{"formula": "LiV3O8", "sg": "P21/m", "xc": "BLYP", "remark": "the highest of several in any direction", "zone-center LO phonon frequency [cm⁻¹]": 1010}
{"formula": "γ-Ag2WO4", "sg": "Fd-3m", "xc": "BLYP", "enthalpy of formation [eV/atom]": -1.4, "measured": "Ag2WO4 (phase not stated): formation enthalpy = -221.2 kcal/mol (298 K)"}
{"formula": "cubic RbMnF3", "xc": "PBE+U", "enthalpy of formation [eV/atom]": -3.1}
{"formula": "diamond cubic Sn", "xc": "r²SCAN+D3", "single-crystal elastic constant C33 [GPa]": 68.5, "single-crystal elastic constant C44 [GPa]": 33.5, "single-crystal elastic constant C66 [GPa]": 33.5, "measured": "C44 = 36.2 GPa (gray tin)"}
{"formula": "Ba2BiInSe5", "sg": "Cmc21", "case": "on the r2SCAN+rVV10 structure", "xc": "G0W0@HSE06", "theoretical Eg [eV]": 2.2, "measured": "optical gap = 1.4 eV (powder, 298 K, diffuse reflectance)"}
{"formula": "xenotime TmPO4", "xc": "r²SCAN0", "mean atomic volume [Å³ per atom]": 11, "measured": "volume = 11.62 Å³/atom (diffraction)"}
{"formula": "V2CAs MAX phase", "xc": "hybrid DFT (HSE06)", "net spin moment [Bohr magnetons per atom]": 0.0}
{"formula": "LiCu3TiS4", "sg": "P-43m", "xc": "PBE0", "theoretical minimum direct band gap [eV]": 3.78}
{"formula": "RbFeMo2O8", "sg": "P-3m1", "xc": "DFT (r2SCAN)", "remark": "the highest polar mode's", "ωTO(Γ) [cm⁻¹]": 966}
{"formula": "YbCd6", "sg": "I23", "xc": "DFT (r2SCAN)", "cell parameter a [angstrom]": 15.596, "measured": "a = 15.638 Å (diffraction)"}
{"formula": "K2S", "sg": "Fm-3m", "xc": "hybrid DFT (HSE06)", "mean atomic volume [Å³ per atom]": 34, "measured": "volume = 33.65 Å³/atom (diffraction)"}
{"formula": "orthorhombic NdGaO3", "xc": "B3LYP", "enthalpy of formation [eV/atom]": -2.8}
{"formula": "Na2Mg(CO3)2", "sg": "R-3", "xc": "HSEsol", "enthalpy of formation [eV/atom]": -2.0}
{"formula": "NaCl-type SrO", "xc": "PBE+D3", "B0 [GPa]": 90, "measured": "bulk modulus = 87.3 GPa (298 K, adiabatic)"}
{"formula": "Cr2GeC MAX phase", "xc": "DFT (r2SCAN)", "cell parameter a [angstrom]": 3.024, "lattice parameter c [angstrom]": 12.039, "measured": "a = 2.95, c = 12.08 Å (MAX phase)"}
{"formula": "orthorhombic perovskite SrPbO3", "case": "on the r2SCAN structure", "xc": "evGW0", "theoretical Eg [eV]": 1.7, "measured": "band gap = 1.76 eV (optical)"}
{"formula": "chalcopyrite AgGaTe2", "xc": "DFT-PBE", "mean atomic volume [Å³ per atom]": 32, "measured": "volume = 29.51 Å³/atom (diffraction)"}
{"formula": "linnaeite (Co3S4)", "xc": "RPBE", "Co spin moment [μB]": 1.28}
{"formula": "alpha-MgH2", "sg": "P42/mnm", "case": "on the r2SCAN structure", "xc": "PBE0", "theoretical minimum direct band gap [eV]": 6.52}
{"formula": "FeAl2O4", "sg": "Fd-3m", "xc": "r²SCAN+U", "theoretical minimum direct band gap [eV]": 2.97}
{"formula": "In2Te3", "sg": "Imm2", "xc": "hybrid DFT (HSE06)", "theoretical minimum direct band gap [eV]": 1.00, "measured": "In2Te3 (F-43m): smallest direct gap = 1.14 eV (298 K)"}
{"formula": "Cu2CdSiS4", "sg": "Pmn21", "xc": "DFT (r2SCAN)", "cell parameter a [angstrom]": 7.611, "unit-cell parameter b [angstrom]": 6.440, "lattice parameter c [angstrom]": 6.239, "measured": "a = 7.609, b = 6.481, c = 6.249 Å (single crystal, 296 K, single-crystal XRD, on the paper's own axes)"}
{"formula": "KAl3(SO4)2(OH)6", "sg": "R-3m", "xc": "optB88-vdW", "enthalpy of formation [eV/atom]": -2.0, "measured": "formation enthalpy = -5169.7 kJ/mol (298.15 K)"}
{"formula": "CsSCN", "sg": "Pnma", "xc": "RPBE", "remark": "it relaxed far from the starting structure; from a calculation that gave no moduli", "single-crystal elastic constant C11 [GPa]": 9.8, "single-crystal elastic constant C12 [GPa]": 1.1, "single-crystal elastic constant C13 [GPa]": 5.1, "single-crystal elastic constant C33 [GPa]": 8.4, "single-crystal elastic constant C44 [GPa]": 1.2, "single-crystal elastic constant C66 [GPa]": -1.9}